Simulation summary

Compound  Space group  System  Theory  Remark  Result  measured
Sn8AuPd  #21  -1% biaxial strain parallel to (001)  PBEsol  -  lattice parameter a 6.400 Å; unit-cell edge length b 11.39 Å; length of lattice vector c 6.547 Å; crystal density 8.720 g/cc; mean NN distance 2.787 Å; shortest Pd–neighbor distance in the first coordination shell 2.776 Å  -
SiIn  I-4m2  -  WC  -  mean atomic volume 21.2 Å^3/atom  -
BiNi2Y5  #140  +2.4% biaxial strain parallel to (001)  PW91  -  computed bandgap 0.00 eV  -
SnS  -  sheet, on the lattice of SnSe  PET-OMat-S (machine-learned potential)  -  min. optical phonon freq. at Γ (imag. as negative) 50.39 cm-1  -
InNi2Ge  #225  -  PBEsol  -  min. optical phonon freq. at Γ (imag. as negative) 113.8 cm-1  -
SnZrBa2O6  #123  -  MACE-MPA-0 (machine-learned potential)  -  mean atomic volume 15.0 Å^3/atom  -
Mo2Nb2S5Se3  -  atomically thin sheet  PET-MAD-S 1.6 (machine-learned potential)  -  formation energy -1.02 eV atom⁻¹  -
face-centered cubic W  -  -  r2SCAN  -  electronic DOS in a window of about ±0.2 eV centered on the Fermi energy 1.231 states/eV per atom; mean carrier speed at the Fermi energy 4.745 10⁵ m/s  -
NbBiBa2O6  #123  at a pressure of 16 GPa  PBE  -  lattice parameter a 4.176 Å; length of lattice vector c 8.310 Å; crystal density 7.706 g/cc; mean NN distance 2.198 Å; shortest Nb–neighbor distance in the first coordination shell 1.899 Å; longest Nb–X distance (X = first-shell neighbor) 2.088 Å  -
PbSe  #139  -  rVV10  -  mean atomic volume 30.4 Å^3/atom  PbSe (Fm-3m): volume 28.67 Å³/atom (298 K, diffraction)
MoWNb2Se8  #25  -  r2SCAN  -  computed bandgap 0.00 eV  -
Ga2CdZn2GeO8  #8  uniaxial strain ε = -0.5% along [010]  PBE  -  computed bandgap 0.62 eV  -
Hg5ZnP2BiAs  #38  -  PBEsol  doubtful  mean NN distance 2.520 Å  -
B4PN3  #215  -  AM05  -  mean atomic volume 7.3 Å^3/atom  -
Fe2Cr3MgO8  #8  -  r2SCAN  -  magnetization M 0.43 μB/atom  -
Ga2AlP3  Cm  Cm order with 44% unlike pairs  PBE  -  mean atomic volume 21.2 Å^3/atom  -
In2GaAlO6  Cm  +2% biaxial strain in the (001) plane, other dimensions held  LAK  -  hole effective mass (harmonic mean over directions) 2.879 m0  -
GeSi2  C2/c  -3.6% biaxial strain in the (001) plane, other dimensions held  PBE  -  mean NN distance 2.319 Å; shortest Si–neighbor distance in the first coordination shell 2.296 Å; longest Si–X distance (X = first-shell neighbor) 2.401 Å  -
zinc-blende AlP  #216  -  r²SCAN+D3(BJ)  -  bulk modulus B0 93 GPa  bulk modulus 95 GPa
SnIn2Pd9  #164  -  PET-OMat-S (machine-learned potential)  -  min. optical phonon freq. at Γ (imag. as negative) 58.54 cm-1  -
L10 NiPt  -  -  PBEsol  -  lattice parameter a 2.680 Å; length of lattice vector c 3.546 Å; crystal density 16.54 g/cc; mean NN distance 2.595 Å; shortest Ni–neighbor distance in the first coordination shell 2.595 Å; longest Ni–X distance (X = first-shell neighbor) 2.680 Å  -
Mg2SrN2  #99  -  PBEsol  -  bulk modulus B0 77 GPa  -
Al4Se3S  P3m1  -  PET-MAD-S 1.6+D3(BJ) (machine-learned potential)  -  bulk modulus B0 33 GPa  -
HfCl4  #13  -  LDA  -  computed bandgap 3.61 eV  -